Calculated properties

HgAt2 (P42/nmc)
functional: GGA-PBEsol
mean electron effective mass: 0.07 electron masses

fluorite-type lutetium dihydride
functional: optB88-vdW
density of states within about 0.2 eV of the Fermi level: 0.197 states/eV per atom
mean Fermi velocity: 7.056 10⁵ m/s

CsCl-type cesium iodide, at 0.5 GPa
functional: HSE
calculated smallest direct gap: 4.999 eV
expt.: CsI (Pm-3m) at ambient pressure: band gap = 6.2 eV

ordered Cs0.5Rb1.5KAs (P3m1), +2% uniaxial strain along [0001], other dimensions held
functional: r²SCAN
lowest optical phonon at the zone centre (negative if imaginary): 37.39 cm⁻¹

double perovskite La2FeCoO6 (R-3)
functional: SevenNet-l3i5 (machine-learned potential)
elastic constant C11: 153.8 GPa
elastic constant C12: 94.54 GPa
elastic constant C13: 52.90 GPa
elastic constant C33: 181.5 GPa
elastic constant C44: -2.17 GPa

Ti2Al3 (P4/m)
functional: HSE
formation energy: -0.47 eV per atom

BaSn2O3 (Imma)
functional: HSE
volume: 21.6 Å³ per atom

MgCd3S2Se2 (R3m), at 3 GPa
functional: DFT-LDA
volume: 24.3 Å³ per atom

RuNO2F6 (Cmmm), at 1.5 GPa
functional: rVV10
remark: doubtful: it relaxed to a cell whose proportions differ from the given one's by over 8%
net magnetic moment: 0.30 μB per atom

K2CdSiTe4 (I-42m), +1.2% shear strain between [110] and [001]
functional: GGA-PBEsol
remark: without LO-TO splitting
highest zone-center phonon frequency: 335 cm⁻¹

wolframite-type scandium tantalate
functional: SevenNet-l3i5+D3(BJ) (machine-learned potential)
formation energy: -3.24 eV per atom

ordered In0.25Ga0.75As0.5Sb0.5 (Amm2)
functional: MS0
formation energy: -0.19 eV per atom

silica (SiO2) (C2221)
functional: PET-MAD-S 1.6 (machine-learned potential)
volume: 14.8 Å³ per atom
expt.: volume = 15.08 Å³/atom (diffraction)

HfNbPd (P4/nmm), on the lattice of HfNbAg
functional: DFT-LDA
density of states within about 0.2 eV of the Fermi level: 0.816 states/eV per atom

LiSrCuCl3F3 (P1)
functional: GGA-PBEsol
remark: not the ground state
density of states within about 0.4 eV of the Fermi level: 0.324 states/eV per atom
spin polarisation near the Fermi level: -30.38 %
largest spin moment on one atom: 0.606 μB

Zr3S3Se2Te (P3m1), -0.8% biaxial strain in the (0001) plane
functional: rVV10
lowest optical phonon at the zone centre (negative if imaginary): 21.90 cm⁻¹

CuAu-ordered GaAlAs2 (P-4m2)
functional: GGA-PBEsol
lowest optical phonon at the zone centre (negative if imaginary): 83.32 cm⁻¹
mean lattice thermal conductivity at 300 K: 36.14 W/(m K)
lattice thermal conductivity across the c axis at 300 K: 38.10 W/(m K)
lattice thermal conductivity along the c axis at 300 K: 32.22 W/(m K)
mean lattice thermal conductivity at 300 K with a single isotope of each element: 36.64 W/(m K)
expt.: Al0.5Ga0.5As (alloy, F-43m): thermal conductivity = 11 W/(m K) (alloy)

RuB2-type osmium diboride, at 3 GPa
functional: rMS-RPBEl
volume: 9.1 Å³ per atom
expt.: OsB2 (Pmmn) at ambient pressure: volume = 9.18 Å³/atom (diffraction)

NiCuAl (Cmcm), +2.4% biaxial strain in the (010) plane
functional: r²SCAN
lowest optical phonon at the zone centre (negative if imaginary): 78.94 cm⁻¹

AsF4 (P1)
functional: rVV10
lattice constant a: 4.756 Å
lattice constant b: 4.787 Å
lattice constant c: 6.919 Å
density: 3.497 g/cm³
mean distance to the nearest neighbour: 1.771 Å
shortest distance from As to its first shell of neighbours: 1.743 Å

SrPbMgO2ICl (Cm)
functional: GGA-PBEsol
static dielectric constant: 12.2

Al2S2Se (Imm2)
functional: BEEF-vdW
hole mass (harmonic mean over directions): 0.866 m_e

Ba3RhO6 (C2/m)
functional: optPBE-vdW
remark: not the ground state
calculated band gap: 0.00 eV

CeFeGe3 (I4mm), +2% uniaxial strain along [001], other dimensions held
functional: r²SCAN
lowest optical phonon at the zone centre (negative if imaginary): 94.28 cm⁻¹